Calculated properties

CePtGa (Pnma)
functional: r2SCAN+rVV10
volume: 20.4 Å³/atom

YScSe3 (Pnma)
functional: DFT-r2SCAN
volume: 24.3 Å³/atom

kesterite Ag2ZnSiSe4
functional: DFT-HSE06
volume: 24.4 Å³/atom

IrPdB (Fdd2)
functional: DFT-r2SCAN
volume: 12.4 Å³/atom
measured: volume 12.26 Å³/atom (diffraction)

Ag2SiTe2Se (Cmc21)
functional: HSE06+D3
volume: 26.9 Å³/atom

PbTm2S4 (Pnma)
functional: DFT-HSE06
volume: 23.8 Å³/atom

Sr2MgReO6 (C2/m)
functional: DFT-r2SCAN
volume: 12.2 Å³/atom
measured: Sr2MgReO6 (I4/mmm): volume 12.30 Å³/atom (diffraction)

Hf2NbMn3 (Amm2)
functional: DFT-r2SCAN
volume: 16.9 Å³/atom

Ga8SiO14 (Pmc21)
functional: DFT-r2SCAN
volume: 12.6 Å³/atom

Hf3Si2 (P4/mbm)
functional: DFT-r2SCAN
volume: 17.9 Å³/atom

Ag2MgSnTe4 (I-42m)
functional: DFT-r2SCAN
volume: 33.6 Å³/atom

NiHf2N2 (I4/mmm)
functional: DFT-r2SCAN
volume: 11.7 Å³/atom